First-principles data

Calculations on orthorhombic F4LaLu3O4 in Imm2 with DFT-r2SCAN yield a calculated VBM–CBM gap of 3.03 eV.
Calculations on trigonal Mg4S5Se3Zn4 in P3m1 with DFT (LDA) yield a calculated VBM–CBM gap of 1.52 eV.
Calculations on cubic BLaPt3 in Pm-3m with DFT-HSE06 yield a calculated VBM–CBM gap of 0.00 eV.
Calculations on CaGeP2 in I-42d with evGW0@r2SCAN yield a calculated VBM–CBM gap of 1.82 eV.
Calculations on orthorhombic AgCl3Na2 in Immm with DFT-HSE06 yield a calculated VBM–CBM gap of 3.99 eV.
With DFT-HSE06, we obtain for cubic Co3NiSi8 in Pm-3m (+3% biaxial strain in the (110) plane) a calculated VBM–CBM gap of 0.00 eV.
Calculations on rhombohedral AsBaBrSr in R3m with PBEsol+D3(BJ) yield a calculated VBM–CBM gap of 1.27 eV.
With PBE0, we obtain for monoclinic Bi2FO4Sc in C2/m (on the lattice of Bi2TlO4F) a calculated VBM–CBM gap of 4.21 eV.
With HSEsol, we obtain for V3Se2 in I4/mmm (on the lattice of V3Te2) a calculated VBM–CBM gap of 0.00 eV.
With DFT-r2SCAN, we obtain for cubic GePdTi in F-43m (-1.5% biaxial strain in the (110) plane) a calculated VBM–CBM gap of 0.66 eV.
With DFT-PBEsol, we obtain for orthorhombic B2Rh2Sr in Fddd a calculated VBM–CBM gap of 0.00 eV.
With revM06, we obtain for orthorhombic ordered Hf0.5Zr0.5O2 in Cmmm (at 6 GPa) a calculated VBM–CBM gap of 7.50 eV.
With DSH, we obtain for rhombohedral yttrium oxyiodide (YOI) in R-3m a calculated VBM–CBM gap of 4.02 eV.
Calculations on ZrRuAuZn in I-4m2 with HSEsol yield a calculated VBM–CBM gap of 0.00 eV.
With AM05, we obtain for rhombohedral Al3As7Ga2In2 in R3m (on the lattice of In2Ga2Al3P7) a calculated VBM–CBM gap of 0.73 eV.
With DFT-HSE06, we obtain for YNiGa2Al4 in P4/mmm a calculated VBM–CBM gap of 0.00 eV.
With DFT-r2SCAN, we obtain for monoclinic Ag5F8In in C2/m a calculated VBM–CBM gap of 0.90 eV.
With DFT-r2SCAN, we obtain for trigonal BaO6PdSb in P312 a calculated VBM–CBM gap of 0.00 eV.
Calculations on tetragonal AsBaHHg in P4/nmm (-1% biaxial strain in the (001) plane) with HSE03 yield a calculated VBM–CBM gap of 0.00 eV.
With DFT-HSE06, we obtain for orthorhombic NbZn2 in Immm (on the lattice of NbPd2) a calculated VBM–CBM gap of 0.00 eV.
With DFT (LDA), we obtain for tetragonal BeBi4CdSi2 in I-4 a calculated VBM–CBM gap of 0.00 eV.
Calculations on BeS in P42/mnm with PBEsol+D3 yield a calculated VBM–CBM gap of 4.61 eV. Experiment gives BeS (F-43m) a band gap of 5.5 eV.
Calculations on orthorhombic YZn2 in Imma with HSEsol yield a calculated VBM–CBM gap of 0.00 eV.
With DFT-HSE06, we obtain for stannite CZTSe (-2.4% uniaxial strain along [110], other dimensions held) a calculated VBM–CBM gap of 0.70 eV. As measured, unstrained Cu2ZnSnSe4 (tetragonal (kesterite or stannite), I-4) has a band gap of 0.93 eV (300 K, spectroscopic ellipsometry).